Computed values

SrZn2Ge2 in I4/mmm / r²SCAN / a 4.386 angstrom / lattice constant c 10.55 angstrom / mass density 5.953 g/cm³ / average nearest-neighbour interatomic distance 2.720 angstrom / shortest Sr–neighbor distance in the first coordination shell 3.351 angstrom / maximum first-shell Sr–neighbour separation r_max 3.429 angstrom [experimental value: a = 4.391, c = 10.632 Å (powder XRD)]